Simulation summary

formula & space group & system & experiment & theory & remark & result \\
\hline
C2 Si1 Ta1 & P6$_3$mc, #186 & P3m1 chemical order, 50% hetero-pairs & - & PBEsol & doubtful: the average over energy may be far from the value at the Fermi level itself, and can even change the other way & D(E) averaged from about 0.4 eV below to about 0.4 eV above E$_F$ 0.351 states/eV per atom \\
W2MoN3 & Imm2 & +1.2% biaxial strain in the (001) plane & - & PBEsol & - & D(E) averaged from about 0.4 eV below to about 0.4 eV above E$_F$ 0.537 states/eV per atom; strain energy 6.929 meV/atom; half-trace of the in-plane stress tensor (compression negative) 9.190 GPa \\
Co7 Ni1 Si8 & R3, #146 & under biaxial strain of -1.5% in the (0001) plane & - & PBEsol & - & D(E) averaged from about 0.4 eV below to about 0.4 eV above E$_F$ 0.292 states/eV per atom; strain energy 6.951 meV/atom; half-trace of the in-plane stress tensor (compression negative) -7.059 GPa \\
Mo1 O6 Re1 & P42$_1$2, #90 & under biaxial strain of -3% in the (100) plane & - & r²SCAN+rVV10 & - & D(E) averaged from about 0.4 eV below to about 0.4 eV above E$_F$ 0.150 states/eV per atom \\
CrTiRu2O8 & P2/m & on the lattice of WTiRu2O8 & - & PBE & doubtful & D(E) averaged from about 0.4 eV below to about 0.4 eV above E$_F$ 0.786 states/eV per atom \\
Hf3 Nb1 O8 & P$\bar{4}$m2, #115 & under biaxial strain of +1% in the (001) plane & - & r2SCAN & doubtful: the average over energy may be far from the value at the Fermi level itself, and can even change the other way & D(E) averaged from about 0.4 eV below to about 0.4 eV above E$_F$ 0.254 states/eV per atom \\
Ge1 Hf1 Se8 Ti2 & Pmm2, #25 & - & - & r2SCAN & - & D(E) averaged from about 0.4 eV below to about 0.4 eV above E$_F$ 0.219 states/eV per atom \\
Mo1 Re1 S4 & P$\bar{3}$m1, #164 & at 2 GPa & - & PBE+D3(BJ) & - & D(E) averaged from about 0.4 eV below to about 0.4 eV above E$_F$ 0.438 states/eV per atom \\
Hf4AlN3 & P63/mmc & - & - & LAK & - & D(E) averaged from about 0.4 eV below to about 0.4 eV above E$_F$ 0.228 states/eV per atom \\
O2 Ta1 & Pa$\bar{3}$, #205 & - & - & rev-vdW-DF2 & - & D(E) averaged from about 0.4 eV below to about 0.4 eV above E$_F$ 0.707 states/eV per atom \\
Fe1 Mn2 Ni9 & Cmmm, #65 & - & - & PBE & - & D(E) averaged from about 0.4 eV below to about 0.4 eV above E$_F$ 0.779 states/eV per atom; spin polarization ratio near the Fermi energy -15.86 %; largest local magnetic moment (spin contribution) 3.416 μ_B \\
RuCo2Ni2Si10 & R3m & -1.5% uniaxial strain along [1-100] & - & PBEsol & - & D(E) averaged from about 0.4 eV below to about 0.4 eV above E$_F$ 0.264 states/eV per atom; strain energy 1.211 meV/atom; uniaxial stress (tension positive) -2.248 GPa \\
Mo2CoNiSi8 & P2/m & - & - & PBE & - & D(E) averaged from about 0.4 eV below to about 0.4 eV above E$_F$ 0.348 states/eV per atom \\
O6 Re1 W1 & P4/mmm, #123 & space group Pmm2 prior to optimization & - & PBE & - & D(E) averaged from about 0.4 eV below to about 0.4 eV above E$_F$ 0.167 states/eV per atom; relative total energy (P4/mmm phase taken as zero) 0.00 meV/atom \\
K1 Se6 Te2 & R$\bar{3}$m, #166 & - & - & PBEsol & - & D(E) averaged from about 0.4 eV below to about 0.4 eV above E$_F$ 0.535 states/eV per atom \\
Au1 Cu1 Sn2 & P$\bar{3}$m1, #164 & - & - & WC & - & D(E) averaged from about 0.4 eV below to about 0.4 eV above E$_F$ 0.328 states/eV per atom \\
RuPd & P4/mmm & - & - & LDA (VWN) & - & D(E) averaged from about 0.4 eV below to about 0.4 eV above E$_F$ 1.477 states/eV per atom \\
Co2 In9 K1 & P6/mmm, #191 & (10$\bar{1}$0)-plane biaxial strain: +3%, cell clamped out of plane & - & r2SCAN & - & D(E) averaged from about 0.4 eV below to about 0.4 eV above E$_F$ 0.370 states/eV per atom; strain energy 15.25 meV/atom; half-trace of the in-plane stress tensor (compression negative) 3.248 GPa \\
Ni & I4/mmm & - & - & LDA & doubtful & D(E) averaged from about 0.4 eV below to about 0.4 eV above E$_F$ 2.189 states/eV per atom \\
Co3 Y1 & R$\bar{3}$m, #166 & under biaxial strain of -0.8% in the (0001) plane & unstrained Co3 Y1 (R-3m): ordered moment = 0.4 μB (single crystal, for Co, polarised neutron diffraction) & PBEsol & - & D(E) averaged from about 0.4 eV below to about 0.4 eV above E$_F$ 1.346 states/eV per atom; spin polarization ratio near the Fermi energy -52.63 %; largest local magnetic moment (spin contribution) 1.362 μ_B; strain energy 1.208 meV/atom; half-trace of the in-plane stress tensor (compression negative) -1.792 GPa \\
Ag3 In8 Ni1 & C2, #5 & under uniaxial strain of +1% in the [001] direction, other dimensions fixed & - & PBE & doubtful & D(E) averaged from about 0.4 eV below to about 0.4 eV above E$_F$ 0.381 states/eV per atom \\
Ag6 As1 O8 P1 & P23, #195 & at 16 GPa & - & SCAN & doubtful & D(E) averaged from about 0.4 eV below to about 0.4 eV above E$_F$ 0.044 states/eV per atom \\
Hf2TiNbN4 & Imma & Imma order with 46% unlike pairs & - & TPSS & - & D(E) averaged from about 0.4 eV below to about 0.4 eV above E$_F$ 0.366 states/eV per atom \\
Pt3NiGe2Si2 & Pm & +1.2% uniaxial strain along [001] & - & revPBE & - & D(E) averaged from about 0.4 eV below to about 0.4 eV above E$_F$ 0.319 states/eV per atom; strain energy 0.923 meV/atom; uniaxial stress (tension positive) 1.474 GPa \\
N3 Nb1 Ta2 & Pmm2, #25 & under uniaxial strain of +3% in the [010] direction & - & PBEsol & - & D(E) averaged from about 0.4 eV below to about 0.4 eV above E$_F$ 0.123 states/eV per atom; strain energy 13.03 meV/atom; uniaxial stress (tension positive) 12.52 GPa \\
C5 Ti8 & R$\bar{3}$m, #166 & at 8 GPa & - & revPBE & - & D(E) averaged from about 0.4 eV below to about 0.4 eV above E$_F$ 0.486 states/eV per atom \\
Al1 As6 B5 & Amm2, #38 & at 2 GPa & - & GFN1-xTB (tight binding) & - & D(E) averaged from about 0.4 eV below to about 0.4 eV above E$_F$ 0.109 states/eV per atom \\
ordered WGe$_{0.25}$Si$_{1.75}$ & Amm2, #38 & - & - & vdW-DF-cx & - & D(E) averaged from about 0.4 eV below to about 0.4 eV above E$_F$ 0.132 states/eV per atom \\
O8 Ti1 V1 W2 & Cm, #8 & - & - & r2SCAN & - & D(E) averaged from about 0.4 eV below to about 0.4 eV above E$_F$ 0.276 states/eV per atom \\
Co8 Ta3 Ti1 & P$\bar{4}$m2, #115 & - & - & PBEsol & - & D(E) averaged from about 0.4 eV below to about 0.4 eV above E$_F$ 1.398 states/eV per atom; spin polarization ratio near the Fermi energy -10.45 %; largest local magnetic moment (spin contribution) 0.322 μ_B \\
Ru1 Se4 Sn1 & Cmmm, #65 & at the lattice parameters of PbRuSe$_4$ & - & PBEsol & - & D(E) averaged from about 0.4 eV below to about 0.4 eV above E$_F$ 0.981 states/eV per atom; largest local magnetic moment (spin contribution) 0.001 μ_B \\
Fe13Mn3 & P4/mmm & +1.5% biaxial strain in the (001) plane & - & LDA (VWN) & - & D(E) averaged from about 0.4 eV below to about 0.4 eV above E$_F$ 1.226 states/eV per atom; spin polarization ratio near the Fermi energy 39.13 %; largest local magnetic moment (spin contribution) 2.211 μ_B \\